DFT results

We ran r2SCAN meta-GGA on SrTa<sub>4</sub>O<sub>10</sub> [P1] and found that its heat of formation is -2.98 eV atom⁻¹. We ran r2SCAN meta-GGA on Sr4Pd5Zn3 [P-6m2] and found that its heat of formation is -0.56 eV atom⁻¹. When Ba<sub>5</sub>Rh<sub>6</sub>O<sub>18</sub> [Im-3] is calculated with r2SCAN meta-GGA, the heat of formation is -1.55 eV atom⁻¹. In experiments on YAs (Fm-3m), the formation enthalpy is -324 kJ/mol, or -1.68 eV/atom (298 K, thermochemical tables). When NaCl-type YAs is calculated with revTPSS, the heat of formation is -1.68 eV atom⁻¹. When Hf<sub>4</sub>InC<sub>2</sub> [Cmcm] is calculated with r2SCAN meta-GGA, the heat of formation is -0.69 eV atom⁻¹. When HfS<sub>2</sub>Cl<sub>2</sub> [C2/m] is calculated with r²SCAN+D4, the heat of formation is -1.62 eV atom⁻¹. Measurements on CaS (Fm-3m) find a formation enthalpy of -480 kJ/mol (298 K). We ran HSE06 hybrid DFT on rocksalt CaS and found that its heat of formation is -2.33 eV atom⁻¹. When LiCuCO<sub>3</sub> [Ibca] is calculated with HSE06 hybrid DFT, the heat of formation is -1.42 eV atom⁻¹. We ran r2SCAN meta-GGA on Ni<sub>8</sub>Pd<sub>3</sub>As<sub>4</sub> [Fm-3m] and found that its heat of formation is -0.27 eV atom⁻¹. We ran r2SCAN meta-GGA on Ti<sub>3</sub>P [P4<sub>2</sub>/n] and found that its heat of formation is -0.93 eV atom⁻¹. When KBa<sub>12</sub>Ag<sub>5</sub> [Immm] is calculated with r2SCAN meta-GGA, the heat of formation is -0.12 eV atom⁻¹. We ran r2SCAN meta-GGA on Rb<sub>2</sub>PdTe<sub>2</sub> [Immm] and found that its heat of formation is -0.95 eV atom⁻¹. We ran r2SCAN meta-GGA on SmAuGe [P63mc] and found that its heat of formation is -0.94 eV atom⁻¹. When Ga<sub>2</sub>SiTe [I-42d] is calculated with r2SCAN meta-GGA, the heat of formation is -0.20 eV atom⁻¹. We ran r2SCAN meta-GGA on FeCo<sub>6</sub> [C2/m] and found that its heat of formation is -0.06 eV atom⁻¹. When BiMg2O2(AsO4) [Cmcm] is calculated with HSE06 hybrid DFT, the heat of formation is -1.94 eV atom⁻¹. When ScAg<sub>2</sub>In<sub>4</sub> [I4/mmm] is calculated with r2SCAN meta-GGA, the heat of formation is -0.08 eV atom⁻¹. When Rb2BaNb2O7 [Fmm2] is calculated with r2SCAN meta-GGA, the heat of formation is -2.86 eV atom⁻¹. We ran HSE06 hybrid DFT on hexagonal YGaO<sub>3</sub> [P6<sub>3</sub>cm] and found that its heat of formation is -2.85 eV atom⁻¹. We ran optB86b-vdW on HfTe<sub>4</sub> [P2<sub>1</sub>/m] and found that its heat of formation is -0.48 eV atom⁻¹. When In2Ga4O9 [P-3c1] is calculated with r2SCAN meta-GGA, the heat of formation is -1.95 eV atom⁻¹. When Hf<sub>5</sub>Sb<sub>4</sub> [P6<sub>3</sub>/mcm] is calculated with r2SCAN meta-GGA, the heat of formation is -0.50 eV atom⁻¹. When ordered In<sub>0.75</sub>Al<sub>0.25</sub>Sb [P-43m] is calculated with r²SCAN+rVV10, the heat of formation is -0.20 eV atom⁻¹. We ran r2SCAN meta-GGA on CuHg2InS4 [I-4] and found that its heat of formation is -0.43 eV atom⁻¹.